Computed values

- zinc nickel telluride (ZnNiTe₂) (space group P3̄m1): DFT (r2SCAN) (remark: doubtful: it includes the strain energy of another functional's geometry) ΔHf -0.08 eV atom⁻¹
- paraelectric SnPS₃, +1.5% biaxial strain parallel to (001): DFT-PBE length of lattice vector a 6.725 Å, unit cell dimension b 7.820 Å, c-axis lattice parameter 11.37 Å, density 3.317 g/cm3, mean distance to the closest neighbouring atom 2.186 Å, shortest S–neighbor distance in the first coordination shell 2.031 Å [observed: unstrained SnPS3 (monoclinic, second modification): density = 3.6 g/cm³]
- ordered Hf₀.₇₅Ti₀.₂₅N (space group C2/m): PW91 density of states within about 0.2 eV of the Fermi energy 0.382 states/eV per atom
- AlHg intermetallic (space group P6̄m2): DFT-PBEsol density of states within about 0.2 eV of the Fermi energy 0.409 states/eV per atom, average Fermi velocity 12.89 10⁵ m/s
- Pt₂NiCu₃ intermetallic (space group P3̄m1): MACE-MPA-0 (machine-learned potential) elastic tensor component C44 59.14 GPa, Poisson's ratio νH in the Hill approximation 0.327, polycrystalline longitudinal elastic wave velocity vl 4.525 km s⁻¹, polycrystalline transverse sound velocity 2.293 km s⁻¹, Debye temperature from elastic wave velocities 322.2 K
- Sn2GeSi3N8 (space group Pm), -2.4% uniaxial strain along [001]: SevenNet-0 (machine-learned potential) average volume per atom 12.6 A^3/atom
- TiSi (space group Cmmm): optB88-vdW density of states within about 0.2 eV of the Fermi energy 0.598 states/eV per atom
- TiSiO4 (space group F-43m), on the lattice of HfSiO4: PBE0 calculated VBM–CBM gap 5.65 eV
- titanium tantalum nitride (TiTaN₂) (space group P6̄m2), under 4 GPa pressure: SCAN density of states within about 0.2 eV of the Fermi energy 0.416 states/eV per atom, average Fermi velocity 4.008 10⁵ m/s
- Au₂Ag₃Pd₃In₂ intermetallic (space group Pm), Pm ordering, 67% unlike pairs: DFT-PBEsol length of lattice vector a 5.029 Å, unit cell dimension b 3.021 Å, c-axis lattice parameter 11.29 Å, density 12.37 g/cm3, mean distance to the closest neighbouring atom 2.761 Å, lattice parameter β (conventional cell) 97.36 degrees
- ZrPI (space group P3m1): GW (G0W0@LDA) calculated VBM–CBM gap 2.09 eV
- zinc-blende ZnS (space group F-43m): Stillinger-Weber (force field) average volume per atom 19.7 A^3/atom [observed: volume = 19.78 Å³/atom (diffraction)]
- lithium copper sulfide (LiCuS) (space group F4̄3m), under 8 GPa pressure: r²SCAN+D3(BJ) (remark: without LO-TO splitting) top zone-centre optical mode 453 cm-1
- niobium sulfide (NbS₂), two-dimensional structure: DFT-PBE density of states within about 0.2 eV of the Fermi energy 0.888 states/eV per atom, average in-plane Young's modulus Y2D 88.38 N/m
- Sr2VNbO6 (space group P4/mmm), -0.75% biaxial strain in the (001) plane: DFT-PBE density of states within about 0.2 eV of the Fermi energy 0.292 states/eV per atom, spin polarization around the Fermi energy 53.21 %, maximum site-projected spin moment 1.231 Bohr magnetons, elastic strain energy 1.553 meV/atom, half-trace of the in-plane stress tensor (compression negative) -2.402 GPa
- BrF3 (space group Cmc21), +2% uniaxial strain along [001]: rev-vdW-DF2 harmonic mean of the directional hole effective masses 1.857 mₑ, elastic strain energy 0.550 meV/atom, tension-positive uniaxial stress 0.501 GPa